Compound & Space group & Case & experiment & Theory & Remark & Calculated energy gap [eV] \\
\hline
Cl1 Hg1 & I4/mmm & on the r2SCAN+rVV10 structure & band gap = 3.5 eV & G0W0 from HSE06 & - & 4.2 \\
ferberite (FeWO4) & - & on the r2SCAN+U structure & - & r²SCANh & - & 1.5 \\
Ir1 Na2 O3 & C2/m & - & band gap = 0.34 eV (monoclinic layered honeycomb, single crystal, 130 K, angle-integrated photoemission with in-situ potassium deposition) & HSEsol & - & 0.9 \\
lorandite (TlAsS2) & - & - & band gap = 2.25 eV (lorandite, single crystal, polarized optical spectroscopy) & r²SCAN+D3 & - & 1.8 \\
Ga4 S7 Sn1 & Pc & on the r2SCAN structure & band gap = 3.1 eV (monoclinic) & DD-r²SCANH with spin-orbit coupling & - & 3.8 \\
Ba3Dy2P4S16 & Pbcn & - & - & revPBE+D3 & 4f levels left out & 2.3 \\
Cs1 Se3 Y1 Zn1 & Cmcm & - & band gap = 2.41 eV (orthorhombic, single crystal, (010) face) & r²SCAN+rVV10 & - & 2.5 \\
chalcopyrite CuGaTe2 & - & - & band gap = 1.23 eV (chalcopyrite) & r²SCAN+D3 & - & 0.8 \\
zinc-blende AlP & F-43m & on the r2SCAN structure & band gap = 2.49 eV & G0W0 from r²SCAN & - & 2.6 \\
Cr5 Se8 Tl1 & C2/m & - & - & r²SCANh & - & 1.0 \\
SrBi2Nb2O9 & Cmc21 & - & band gap = 3.43 eV (powder, UV-visible absorption edge) & r²SCAN+D4 & - & 2.8 \\
perovskite NaMnF3 & - & - & - & HSE06+D3 & - & 5.0 \\
cubic RbBH4 & F-43m & - & - & r²SCANh & - & 7.2 \\
FeSi-type OsSi & P213 & on the r2SCAN structure & band gap = 0.34 eV (cubic FeSi type, 300 K) & G0W0 from r²SCAN & - & 0.8 \\
rock-salt LaP & Fm-3m & on the r2SCAN structure & - & r²SCANh & - & 0.4 \\
γ-CuBr & - & - & band gap = 2.94 eV (cubic, 293 K) & HSEsol & - & 2.1 \\
magnetoplumbite-type BaFe12O19 & - & - & - & B3LYP & - & 2.7 \\
α-MoO3 & - & on the r2SCAN+rVV10 structure & band gap = 3.2 eV (orthorhombic alpha-MoO3) & r²SCANh & - & 3.1 \\
B6 Cl1 K3 O10 & R3m & on the r2SCAN structure & - & DD-r²SCANH & - & 9.2 \\
Ba2ZnWO6 & Fm-3m & on the r2SCAN structure & - & PBE0 & - & 5.3 \\
Bi1 Ge1 Rb1 S4 & P21/c & on the r2SCAN+rVV10 structure & Bi1 Ge1 Rb1 S4 (monoclinic): band gap = 2.23 eV & B3LYP & - & 3.0 \\
α-quartz GeO2 & - & - & band gap = 6.6 eV (hexagonal, quartz type) & RPBE & - & 3.2 \\
Gd2 O3 & Ia-3 & - & band gap = 5.4 eV (cubic) & optB88-vdW & - & 3.1 \\
Al5 Er3 O12 & Ia-3d & - & - & r²SCANh & 4f levels left out & 6.2 \\
rutile-type MgH2 & - & - & - & HSE06 hybrid DFT & - & 4.8 \\
cotunnite-type PbBr2 & Pnma & - & optical gap = 3.93 eV (8 K, two-photon excitation spectroscopy) & LAK & - & 3.6 \\
monazite NdPO4 & - & - & - & HSE06 hybrid DFT & 4f levels left out & 7.5 \\
As2 Cd4 I3 & Pa-3 & on the r2SCAN+rVV10 structure & - & G0W0 from r²SCAN, plus r²SCAN's shift by spin-orbit coupling & - & 2.3 \\
Ag2 I4 Mo1 O14 & C2/c & on the r2SCAN structure & - & HSE06 with spin-orbit coupling & - & 3.1 \\
Ge1 In2 Na2 Se6 & Cc & on the r2SCAN+rVV10 structure & optical gap = 2.47 eV (at an unstated temperature) & HSE06 hybrid DFT & - & 2.4 \\
brucite Mg(OH)2 & P-3m1 & - & - & rVV10 & - & 4.2 \\
Mo2 S3 & P21/m & - & - & DFT-LDA & - & 0.0 \\